- gas-phase dissociative ionization e⁻ + RhCp(PH3) → RhCp + PH3⁺ + 2 e⁻: B2GP-PLYP-D3(BJ)//ωB97X-D3(BJ) (remark: not checked against measurements; a ground state's spin is unsure) thermochemical threshold E_th(0 K) 11.38 eV
- single B-for-Si substitution in the terminating Co/Si plane of CoSi2(110): rev-vdW-DF2 (remark: this method missed its lab check on pure metals) ΔE_sub (B from BH3(g) − 3/2 H2(g), Si to Si(s)) 0.12 eV, E_segr from a like site at 3.8 Å depth to this site (negative if exothermic) -0.21 eV
- GaMe3 adsorbed on bare C54-TiSi2(001), coverage 0.64 per nm², intact: rev-vdW-DF2 (remark: the thin slab distorts; the surface is metastable, as it has a lower form; at best metastable, as a reacted form is lower in r2SCAN+rVV10) min. d(Ga–Si), adsorbate Ga to surface Si 2.48 Å
- tetragonal (P42/nmc) ZrO2 with Sc on 12.5% of the cation sites and Nb on 12.5% of the cation sites, stress-free, one quasi-random Zr24Sc4Nb4O64 cell: r²SCAN+rVV10 cell volume normalised by the number of cation sites 33.28 Å3
- a-In–Ga–Zn–O with cation ratio In:Ga:Zn = 10:1:1, O atom (bonded to 3 In; 2.88 Å from the defect) at an O vacancy holding one H (charge -1; as H on metal; the missing O was bonded to 3 In; nearest metals In at 2.1 Å, In at 2.1 Å, In at 3.1 Å, In at 3.6 Å and Ga at 3.7 Å): HSE06 on r²SCAN geometries (remark: such values missed their lab check; a learned potential made the glass; it may ionize in a larger cell; metals trap two of the electrons, and in HSE06 such forms are almost never as stable as charge +1; includes a lasting rearrangement of the glass) ¹⁷O quadrupole coupling C_Q (eQV_zz/h) 6.51 MHz
- biaxially strained (−3.0%) clean Si(001)-(2×1), reaction SiH2Cl2(g) → SiH2Cl* + Cl* (dissociative adsorption; the two halves go to the two atoms of one dimer) at whichever two nearby dimer atoms give the lowest path (bare Si and bare Si), 2.22 nm² surface cell: transition-state theory on RPBE//r²SCAN+rVV10 (remark: r2SCAN+rVV10 missed its lab check on barriers) log rate (base 10, s⁻¹ per free site) with the gas at 1 Torr as the initial state, at 400 °C -1.5, log rate (base 10, s⁻¹ per free site) with the gas at 1 Torr as the initial state, at 600 °C -0.9, log rate (base 10, s⁻¹ per free site) with the gas at 1 Torr as the initial state, at 800 °C -0.4, log rate (base 10, s⁻¹ per free site) with the gas at 1 Torr as the initial state, at 1000 °C -0.1
- amorphous InGaO_x (In/Ga = 1/2), O atom (bonded to 1 In and 2 Ga; 3.49 Å from the defect) at an O vacancy (charge 0; the missing O was bonded to 1 In and 3 Ga; nearest metals In at 1.8 Å, Ga at 1.9 Å, Ga at 2.3 Å, Ga at 2.3 Å and Ga at 3.2 Å): r²SCAN (remark: such values missed their lab check; a learned potential made the glass) ¹⁷O quadrupole coupling C_Q (eQV_zz/h) 4.83 MHz, EFG asymmetry parameter η 0.61
- amorphous InGaZnO4 (cooled at 270 K/ps), O atom (bonded to 1 Ga and 2 Zn; 2.73 Å from the defect) at interstitial H (charge +1; as a hydroxyl; nearest metals Ga at 2.5 Å, Zn at 2.5 Å, Ga at 2.7 Å, Ga at 3.4 Å and In at 3.4 Å): HSE06 on r²SCAN geometries (remark: such values missed their lab check; a learned potential made the glass) ¹⁷O quadrupole coupling C_Q (eQV_zz/h) 3.70 MHz
- surface reaction Al(CH3)2(ads) + MoO2Cl2(ads) → Al(CH3)2Cl(ads) + MoO2Cl(ads) on Mo(321): harmonic transition-state theory on rev-vdW-DF2 (remark: this method missed its lab check on barriers; the barrier may be too low, as DFT didn't follow the whole path; a much lower path may exist) 200 °C forward rate constant per site at unit coverages, log10(k/s⁻¹) -8.4, 300 °C forward rate constant per site at unit coverages, log10(k/s⁻¹) -4.7, 400 °C forward rate constant per site at unit coverages, log10(k/s⁻¹) -2.1, log10 of the site-normalized backward rate constant in s⁻¹ at unit coverages, 300 °C -3.8
- polar orthorhombic (Pca2_1) HfO2, La on 6.25% of cation sites, compensating O vacancies on 1.56% of O sites, uncompensated O vacancies on 3.12% of O sites, fully relaxed, single Hf30La2O61 SQS: r²SCAN+rVV10 mean Born dynamical charge of La 4.02 e, mean Born dynamical charge of Hf 5.12 e, mean Born dynamical charge of O -2.65 e
- corundum (Al2O3), substitutional F on the O site adjacent to the O vacancy (F(O)–V(O)), charge +1, atom: F with 4 Al at 1.92 to 2.17 Å, part of the defect: r²SCAN F Bader charge q (ground state) -0.95 e
- isolated system of one neutral cesium atom and one neutral mercury atom, lowest state found, E(AB) − E(A) − E(B): scalar-relativistic PBE0 (remark: not checked against measurements) interaction energy at a separation of 0.9 Å 586.4 eV, interaction energy at a separation of 1 Å 372.1 eV, interaction energy at a separation of 1.1 Å 239.0 eV, interaction energy at a separation of 1.2 Å 156.3 eV, interaction energy at a separation of 1.3 Å 104.2 eV, interaction energy at a separation of 1.4 Å 70.69 eV
- monoclinic HfO2 (P21/c), As on O's site, charge -1, on the O site with 3 Hf at 2.04 to 2.14 Å, atom: O with 3 Hf at 2.08 to 2.18 Å and 1 O at 2.64 Å, 2.7 Å from the defect: r²SCAN O Bader charge q (ground state) -1.30 e, change in O Bader charge relative to the perfect crystal -0.01 e
- alpha-quartz SiO2 (P3221, trigonal), substitutional Re on the Si site (Re(Si)), best-case growth conditions for incorporation, μ_Re = 0 eV and μ_Si = -4.13 eV with the elemental standard states as zero: r²SCAN with HSE06 band edges (remark: the defect may not keep this charge in a larger cell; an unsure finite-size correction; not checked against measurements) E_form at the VBM (q = -4) 31.82 eV
- near-interface oxygen vacancy in a-Al2O3/a-InGaZn4O7, 2.1 Å deep in the a-Al2O3 layer measured from interface 2, bonded to 3 Al: TASK (remark: one site in one model; shallow levels aren't counted; a nearby site is lower; a lower state of another sort isn't counted; a lower structure may be missing) charge state stable throughout the band gap of amorphous InGaZn4O7 2 e
- CH2CCCHCHC adsorbed on Ir(211): RPBE//rev-vdW-DF2 (remark: the same calculation in rev-vdW-DF2 missed its lab check) formation energy referenced to gas-phase CH4 and H2 7.42 eV
- orthorhombic IrSi(201) slab (Pnma, orthorhombic), outer planes as cut: IrSi/IrSi/Ir/Si at depths of 0.0/1.0/1.2/1.6 Å, axes: 5.6 × 3.3 × 6.3 Å: r²SCAN+rVV10//rev-vdW-DF2 (remark: not checked against measurements) E_vac − E_F 5.0 eV; vs observed: IrSi (Pnma): work function 5.08 eV (photoemission in UHV)
- sublimation 1/4 Zn4(OtBu)4(Et)4(s) → ZnC6H14O(g), molecular crystal, P-1, Z = 2 (primitive cell), ordered model of the disordered structure: r²SCAN+rVV10//rev-vdW-DF2 (remark: the same calculation in rev-vdW-DF2 missed its lab check on differences between like compounds) electronic sublimation energy (no vibrational corrections) 174.7 kJ mol⁻¹, enthalpy of sublimation at 298 K, estimated as the static sublimation energy minus 2RT 169.7 kJ mol⁻¹
- zinc-blende InAs (F-43m), interstitial Li, with the pure elements as reservoirs: HSE06 (remark: a lower state may be missing; not checked against measurements) defect formation energy at mid-gap -1.16 eV, favored charge state for the Fermi level at the gap center 1 e, E_form at the VBM (q = +1) -1.38 eV
- Ta3AlC2 MAX phase: r²SCAN (remark: not checked against measurements) Sharvin conductance per unit area through the (0001) plane 0.0821 ×10¹⁵ S/m², Sharvin conductance per unit area through the (10-10) plane 0.0995 ×10¹⁵ S/m², Sharvin conductance per unit area through the (11-20) plane 0.100 ×10¹⁵ S/m², Sharvin conductance per unit area through the (10-11) plane 0.0993 ×10¹⁵ S/m², orientation-averaged ballistic conductance per unit area 0.0956 ×10¹⁵ S/m²
- CH2CNC on the (10-15) surface of ruthenium: RPBE//rev-vdW-DF2 (remark: the same calculation in rev-vdW-DF2 missed its lab check) formation energy E_f with respect to gaseous CH4, NH3 and H2 4.64 eV
- VN (P-6m2), dissolved Ru, rich limits set by the pure elements or spontaneous vacancies, ignoring other compounds: RPBE on r²SCAN geometries (remark: the same calculation in r2SCAN missed its lab check) equilibrium activation energy for diffusion by the V vacancy mechanism, relative to its most stable site (V-rich limit) 6.29 eV, equilibrium activation energy for diffusion by the V vacancy mechanism, relative to its most stable site (N-rich limit) 4.34 eV
- chlorine interstitial defect in amorphous In-Ga-Zn oxide of metal composition In:Ga:Zn = 2:3:1, site with chloride when q = -1, Cl–In and Cl–Ga bond lengths 2.54 and 2.56 Å respectively, n-type limit with E_F at the CBM, vs. 1/2 Cl2: r²SCAN (remark: a learned potential made the glass; not checked against measurements; one site in one model) energy of formation for charge state -1 -0.93 eV
- reaction Si3H8* → SiH3SiH2* + SiH3* on Si-terminated tetragonal MoSi2(112) precovered with 12.1 O per nm², surface cell area 1.24 nm²: r²SCAN+rVV10//rev-vdW-DF2 (remark: the same calculation in rev-vdW-DF2 missed its lab check on clean surfaces' barriers; the layer has a lower arrangement that the search missed; the surface itself rearranges; may include a further rebuilding of the surface; a lower path, on which other bonds change too, may exist; only an estimate, as no saddle converged; it binds differently on the clean surface) TS energy shift, covered minus clean surface, gas-referenced 0.61 eV
- B at the coincidence interface of Ru(0001) with Al-terminated α-Al2O3(0001), solute on an Ru site 2.6 Å from the interface, one per 0.76 nm², 3:1 cell match, 30° rotation, Al2O3 strain -1.6% and -1.6%: r²SCAN (remark: not checked against measurements; an idealized interface, with no sites tried inside the Al2O3; the cell's two interfaces act on each other across the thin layer; a lower structure may exist) segregation energy relative to an interstitial site in bulk Ru (negative = favorable segregation) 0.79 eV
- hydrolytic cleavage in water of the germanium–hydrogen bond of germanium modeled as a GeH(GeH3)2–H cluster, adduct-free direct route in pure H₂O, 4 explicit waters in addition to the reactants: r²SCAN-D4/SMD//B3LYP-D4 (remark: this method missed its lab check) Gibbs energy change ΔG for forming the prereaction complex from the separated reactants at 25 °C 21.2 kJ mol⁻¹, ΔG_TS relative to the free reactants at 25 °C (Ge–O formed, Ge–H broken, 5 H transferred) 166.6 kJ mol⁻¹, ΔG of the product complex vs. separated reactants (25 °C) 19.3 kJ mol⁻¹
- amorphous Ga-Zn oxide (Ga:Zn = 5:1), O atom (bonded to 3 Ga; 2.58 Å from the defect) at an O vacancy (charge 0; the missing O was bonded to 2 Ga and 1 Zn; nearest metals Ga at 1.6 Å, Ga at 1.8 Å, Zn at 2.5 Å, Ga at 3.0 Å and Ga at 3.3 Å): r²SCAN (remark: not checked against measurements; a learned potential made the glass; with the core hole its sign may differ) initial-state O 1s binding energy relative to the average for oxygen in the defect-free film 0.12 eV, change in the atom's initial-state O 1s binding energy on introducing the defect 0.02 eV
- 5-layer stack of MoS2 in AbA BcB CaC AbA BaB stacking, site order: bottom to top, uppercase = anion: HSE06 on r²SCAN+rVV10 geometries (remark: not checked against measurements) CB edge position (K point) vs. top vacuum level -4.368 eV, proportion of the conduction-band-edge state localised in layer 1 from the bottom 100 %, proportion of the conduction-band-edge state localised in layer 2 from the bottom 0.00 %, proportion of the conduction-band-edge state localised in layer 3 from the bottom 0.00 %, proportion of the conduction-band-edge state localised in layer 4 from the bottom 0.00 %, proportion of the conduction-band-edge state localised in layer 5 from the bottom 0.00 %
- amorphous SiO2 network averaging 1/6 OH group per Si atom (model stoichiometry Si36O75H6), one He atom, bottleneck of one cell, ring = 9 Si + 9 O, d(bottleneck center–nearest atom) = 2.05 Å in the unperturbed host, guest–host d_min = 2.33 Å for He···O: transition-state theory on r²SCAN+rVV10 (remark: not checked against measurements; the glass is a bond-switching model; uncertain by an order of magnitude or more; a real film may be far more permeable) log10(P in mol/m/s/Pa) for the given cell, dilute-gas regime, 25 °C -17.9, log10(P in mol/m/s/Pa) for the given cell, dilute-gas regime, 200 °C -16.0, log10(P in mol/m/s/Pa) for the given cell, dilute-gas regime, 400 °C -15.1
- Heusler LuCu2In, single-crystalline, (001) top surface, I ∥ [110], specularity parameter p = 0 at all surfaces: r²SCAN + a Boltzmann size-effect model (remark: not checked against measurements; its bulk resistivity comes from a calculation that missed its lab check) resistivity at 295 K for a film thickness of 5 nm 24.5 μΩ-cm, resistivity at 295 K for a film thickness of 10 nm 19.4 μΩ-cm, resistivity at 295 K for a film thickness of 20 nm 16.6 μΩ-cm
- orthorhombic SrPb (Cmcm, orthorhombic), r²SCAN geometry, c < a < b setting: r²SCAN + spin-orbit coupling resistivity–mean free path product for transport along a, constant-λ approximation 37.8 ×10⁻¹⁶ Ω m², product of bulk resistivity and electron mean free path for current along b, with constant mean free path 64.6 ×10⁻¹⁶ Ω m², ρ₀λ product along c (constant mean free path approximation) 29.3 ×10⁻¹⁶ Ω m², product of bulk resistivity and electron mean free path ρ_0λ (constant λ, conductivity averaged over directions) 39.5 ×10⁻¹⁶ Ω m²
- potassium in place of an ruthenium atom in amorphous Ru50Ta50, unweighted average over sites: r²SCAN (remark: not checked against measurements; a learned potential made the glass; only 2 sites gave a value) ΔE_sub, reference: bulk K, bulk Ru 6.08 eV